| crystal | space group | case | theory | remark | result | experiment |
|---|---|---|---|---|---|---|
| Cu3MgCd2P4 | P-42m | - | LDA | - | density of electronic states g(E) within roughly 0.4 eV on either side of the Fermi level 0.446 states/eV per atom | - |
| MoReS$_{2}$Te$_{2}$ | Imm2 | I substituting for S (I$_\text{S}$) (next to 2 Mo and 1 Re), 1 in 8 | AM05 | - | density of electronic states g(E) within roughly 0.4 eV on either side of the Fermi level 0.396 states/eV per atom | - |
| InGaNSb | R3m | Si substituting for Ga (Si$_\text{Ga}$), 1 in 7 | r2SCAN | - | density of electronic states g(E) within roughly 0.4 eV on either side of the Fermi level 0.177 states/eV per atom | - |
| ordered Al$_{0.25}$In$_{0.5}$Ga$_{0.25}$N | P$\bar{4}$2m | - | GW (G₀W₀@PBE) | - | calculated bandgap 1.45 eV | - |
| ZrTiNbN$_{3}$ | Imm2 | - | PBEsol | - | density of electronic states g(E) within roughly 0.2 eV on either side of the Fermi level 0.389 states/eV per atom | - |
| PtCu$_{2}$Al$_{2}$ | C2/m | (001) facet, 17.8 Å film | PBE | - | calculated bandgap 0.00 eV | - |
| ordered BiSbSe$_{0.5}$Te$_{2.5}$ | Cm | neutral Sb vacancy (V$_\text{Sb}$) (next to 3 Se and 3 Te), 30-atom cell | PBE+D3(BJ) | - | mean radial shift ⟨Δr⟩ of the defect's first neighbours (negative if inward) 0.061 Å; maximum host-atom displacement Δr$_{max}$ 0.188 Å | - |
| rutile germanium dioxide | - | Ga substituting for Ge (Ga$_\text{Ge}$), 1 in 8 | PBEsol | - | substitutional energy 1.29 eV | - |
| cotunnite-type CaH2 | Pnma | La substituting for Ca, 1 in 8 | PBEsol | doubtful | cell spin magnetic moment 0.495 Bohr magnetons; maximum site-projected spin moment 0.052 Bohr magnetons | - |
| ordered Mg$_{0.5}$Zn$_{0.5}$Cl$_{2}$ | C2/m | - | PBE+D3(BJ) | - | electron effective mass 0.47 m₀ | - |
| ordered InSe$_{0.75}$S$_{0.25}$ | Cm | - | PET-OMAD-S+D3(BJ) (machine-learned potential) | - | min. optical phonon freq. at Γ (imag. as negative) 39.55 cm^-1 | - |
| orthorhombic magnesium germanium nitride | - | (100) facet, 13.7 Å film | HSE06@PBE | - | calculated bandgap 2.71 eV | MgGeN2 (Pna21): band gap = 4.28 eV (film, optical transmittance) |
| SnO$_{2}$ (tin dioxide) | P3$_{1}$21 | (0001) facet, 8.5 Å film | HSE06@PBE | - | calculated minimum vertical band gap 3.367 eV | bulk SnO2 (rutile, P42/mnm): band gap = 3.62 eV (298 K) |
| Sn$_{2}$GeSeTe$_{2}$ | P3m1 | (11$\bar{2}$0) facet, 4.3 Å film | HSEsol | - | ionization potential 5.20 eV | - |
| MnCoSi | Pnma | (001) surface, 13.6 Å film | PBEsol | - | nearest-neighbor distance averaged over all atoms 2.299 Å; extent of the slab's atomic coordinates along the surface normal 12.37 Å; shortest nearest-neighbor distance 2.205 Å | - |
| alpha-AlF3 | R-3c | - | revPBE+D3(BJ) | - | V/N 11.0 Å³/atom | volume = 10.90 Å³/atom (diffraction) |
| YAgTe$_{2}$ | P$\bar{4}$2$_{1}$m | - | HSE06@PBE | - | calculated minimum vertical band gap 1.645 eV | - |
| ordered Cd$_{0.4}$Hg$_{0.2}$Zn$_{0.4}$S | R3m | - | r2SCAN+rVV10 | - | electron effective mass 0.14 m₀ | - |
| W$_{4}$Ag | I4/mmm | - | MACE-MPA-0 (machine-learned potential) | - | elastic stiffness c44 85.74 GPa | - |
| GeHf$_{2}$N$_{4}$ | P2$_{1}$/m | - | PBEsol | doubtful | ΔE$_{f}$ -1.11 eV atom⁻¹ | - |
| CdTeMoO$_{6}$ | P$\bar{4}$2$_{1}$m | 2D sheet, 1 layer | HSE06@PBE | - | conduction band minimum below the vacuum level 4.33 eV | - |
| zinc-blende ScN | F-43m | Pb substituting for Sc, 1 in 16 | mBJ | - | cell spin magnetic moment 1 Bohr magnetons; maximum site-projected spin moment 0.171 Bohr magnetons | - |
| GeSiN2O | Cm | neutral O vacancy (next to 2 Si), 30-atom cell | PBE | - | mean radial shift ⟨Δr⟩ of the defect's first neighbours (negative if inward) -0.228 Å; maximum host-atom displacement Δr$_{max}$ 0.235 Å | - |
| Mn2Cu3 | C2/m | (100) surface, 11.0 Å film | PBEsol | - | surface energy σ 2.08 J/m2 | - |
| Hf5CN4 | I4/m | neutral Hf vacancy (next to 2 C and 4 N), 30-atom cell | LDA | - | density of electronic states g(E) within roughly 0.4 eV on either side of the Fermi level 0.223 states/eV per atom | - |
| hcp silver | P6$_{3}$/mmc | neutral Ag self-interstitial (Ag$_\text{i}$), under -0.75% of biaxial strain in the (0001) plane, 36-atom cell | r2SCAN | doubtful | density of electronic states g(E) within roughly 0.4 eV on either side of the Fermi level 0.286 states/eV per atom | - |
| CoPt | - | (11-20) film, about 8 Å thick ({110} on the underlying cubic axes), with Fe for the outermost Co | PBE | - | WF 4.74 eV | - |
| NiAl$_{3}$ (nickel trialuminide) | R$\bar{3}$m | - | PBE | - | ΔE$_{f}$ -0.24 eV atom⁻¹ | NiAl3 (orthorhombic, Pnma): formation enthalpy = -36 kcal/mol (298 K) |
| ordered Sr$_{0.25}$Ca$_{0.75}$O | C2/m | (010) facet, 3.4 Å film | PBE+D3 | - | conduction band minimum below the vacuum level 1.31 eV | - |
| CaN2 | I4/mmm | O substituting for N, 1 in 16 | r2SCAN | - | substitutional energy -1.65 eV | - |
| CuAu-type In$_{0.5}$Ga$_{0.5}$P | - | - | PBEsol | - | V/N 22.6 Å³/atom | - |
| S (sulfur) | P3$_{1}$21 | As at a substitutional site (As$_\text{S}$), under +1.5% of biaxial strain in the (0001) plane, 1 in 24 | r2SCAN | - | cell spin magnetic moment 1 Bohr magnetons; maximum site-projected spin moment 0.315 Bohr magnetons | - |